DFT results

Calculations on trigonal CoAg2Cu5 (space group P3m1) (-1.5% uniaxial strain along [1-100]) with DFT (PBE) yield a V/N of 13.4 Å^3/atom.

With PET-OMat-S (machine-learned potential), we obtain for rhombohedral Fe3Au3O8 (space group R32) a V/N of 13.0 Å^3/atom.

Calculations on rhombohedral TiRuO3 (space group R3c) (at 5 GPa) with DFT (r2SCAN) yield a V/N of 10.1 Å^3/atom.

With DFT (PBEsol), we obtain for monoclinic ordered In0.5Al0.5N (space group Cm) a V/N of 12.8 Å^3/atom.

With MACE-MPA-0 (machine-learned potential), we obtain for tetragonal Ba3ZrTi2O9 (space group P4mm) (at 10 GPa) a V/N of 13.2 Å^3/atom.

With Tersoff (force field), we obtain for orthorhombic tridymite (SiO2) (space group C2221) (+3% uniaxial strain along [010]) a V/N of 15.7 Å^3/atom. In experiments on unstrained SiO2 (C2221), the volume is 15.08 Å³/atom (diffraction).

With PET-OMat-S (machine-learned potential), we obtain for tetragonal SnGe2Te3 (space group P4/mmm) (at 4 GPa) a V/N of 26.8 Å^3/atom.

With DFT (PBE), we obtain for cubic InAlO3 (space group Pm-3m) a V/N of 10.3 Å^3/atom.

With vdW-DF, we obtain for tetragonal LaRh2As2 (space group P4/nmm) (-1.5% biaxial strain in the (001) plane) a V/N of 20.0 Å^3/atom.

With DFT-LDA, we obtain for monoclinic cesium tetrabromomercurate (Cs2HgBr4) (space group P21) a V/N of 36.3 Å^3/atom. Experimentally, Cs2HgBr4 (Pnma) has a volume of 40.61 Å³/atom (295 K, diffraction).

Calculations on cubic PtIn2 (space group Fm-3m) (+2% biaxial strain in the (001) plane) with DFT (PBEsol) yield a V/N of 21.9 Å^3/atom. When unstrained PtIn2 (Fm-3m) is measured, the volume is 21.48 Å³/atom (diffraction).

Calculations on CuAuO2 (space group R-3m) with DFT (PBE) yield a V/N of 14.7 Å^3/atom.

With MACE-MPA-0+D3(BJ) (machine-learned potential), we obtain for NaCu7O4 (space group P2/m) a V/N of 13.4 Å^3/atom.

With DFT (PBE), we obtain for orthorhombic YIn3N4 (space group Cmmm) a V/N of 13.4 Å^3/atom.

Calculations on tetragonal HfVS4 (space group P-4m2) with DFT (PBEsol) yield a V/N of 17.9 Å^3/atom.

Calculations on hexagonal ordered Hf0.5Zr0.5N (space group P-6m2) with DFT (PBE) yield a V/N of 11.9 Å^3/atom.